[VASP (r²SCAN)] InP (dopant: Ge, doping level: 1×10¹³/cm³, strain: +0.3%) (remark: the next with an even envelope): energy gap to the next level = 13.9 meV
[r2SCAN] tetragonal Na3PS4 (No. 114): net magnetic moment μ = 0.00 μB/atom
[r2SCAN] SrAlH4Cl (No. 2): net magnetic moment μ = 0.00 μB/atom
[HSE06] TlIO4 (No. 88): calculated minimum direct band gap = 3.08 eV
[r2SCAN] IrGa3 (P63/mmc): D_calc = 10.51 g/cm³, energy relative to competing phases = 119 meV per atom, atomization energy per atom = 4.20 eV atom⁻¹, density of states at the Fermi level = 0.32 per eV per atom
[our DFT code (r²SCAN)] beryllium-doped BAs with a dopant concentration of 10^18.75 cm⁻³, grown at 900 °C and anion share 1 (remark: in holes, at the solubility limit): doping limit in cm⁻³ (log10) = 19.52
[HSE06] Zn3Be2Se5 (No. 5): calculated band gap E_g = 3.30 eV
[HSE06] chalcopyrite AgInTe2: calculated minimum direct band gap = 0.95 eV; vs experimental value: smallest direct gap = 1.12 eV (300 K, absorption)
[r²SCAN+rVV10] gamma-VH2: net magnetic moment μ = 0.00 μB/atom
[r2SCAN] Y5Ni2Sb (No. 140): average volume per atom = 24.4 Å³/atom
[r2SCAN] Tb2ThNi2 (No. 12), H at an interstitial site (remark: 4f moments left out): binding energy of a single interstitial H atom = 1.06 eV, relaxation volume of one H interstitial = 2.0 Å3, total magnetic moment of the cell with one extra H atom relative to the pristine cell = -0.82 μ_B
[r²SCAN+rVV10] KCoS2(10-10) surface (No. 164), no spin: IP = 2.78 eV
[HSE06] ZnBeTe2 (No. 33): calculated band gap E_g = 2.75 eV
[r2SCAN] AgNO3 (No. 167): average volume per atom = 13.1 Å³/atom; vs experimental value: AgNO3 (Pbca): volume = 12.97 Å³/atom (diffraction)
[r2SCAN] CaSO4 (No. 88): static dielectric constant for point-charge screening = 10.1
[r2SCAN] Ca2ScHfSb2 (No. 115): ΔH_f = -0.86 eV atom⁻¹
[r2SCAN] LaIrSi3 (No. 107): ΔH_f = -0.89 eV atom⁻¹
[r2SCAN] NpHg2Cd2 (No. 166): net magnetic moment μ = 0.00 μB/atom
[VASP (PBE)] silicon (111) surface strained by −2% with CH3 groups on two thirds of its sites and bromine on the rest (remark: counted from the hydrogen-terminated face): induced surface stress = -0.603 N/m
[Band-to-band tunnelling model with HSE06 gap and PBE momentum matrix elements] 2e15 cm⁻³ doped 4H-Al3GaN4 of thickness 4 µm: log₁₀ J_tun at breakdown = -12.4 A/cm²
[r2SCAN] RuIr2 (No. 194): D_calc = 19.23 g/cm³, atomization energy per atom = 6.87 eV atom⁻¹, density of states at the Fermi level = 0.864 per eV per atom
[VASP (PBE)] Cu grown at 270 K and 0.001 ML/s on Cu(100) under a strain of +2%: barrier for diffusion down a step = 0.671 eV, base-10 logarithm of the areal density of islands in cm⁻² = 12.78, uncovered fraction of the seed surface after depositing 1 ML = 29.1 %, atoms embedded in the seed layer by exchange = 0.0 %
[r2SCAN] Cs2PdF4 (I4/mmm): electronic dielectric permittivity ε_el (r2SCAN meta-GGA) = 2.27
[r2SCAN] K2Pt7(0001) surface (No. 166): surface formation energy = 0.90 J/m²